Computed values

r2SCAN+D3 predicts that helvite (Mn4Be3Si3O12S) (remark: D3 may have made this false) has an elastic constant C33 of 172 GPa, an elastic constant C44 of 54.3 GPa and an elastic constant C66 of 54.3 GPa. B3LYP predicts that CdEuGeSe4 (space group Ama2) has a computed least direct gap of 2.17 eV. In experiments on it, the band gap is 2.25 eV. DD-RSH-CAM with spin-orbit coupling predicts that InRbS2 (space group C2/c) (using the r2SCAN-rVV10 relaxed structure) has a computed band gap of 4.25 eV. PBE predicts that filled skutterudite CeFe4P12 (space group Im-3) has an isotropic shear modulus of 133 GPa, an isotropic Young's modulus of 312 GPa, an isotropic Poisson's ratio of 0.175, an elastic constant C11 of 350 GPa, an elastic constant C12 of 65.5 GPa and an elastic constant C13 of 65.5 GPa.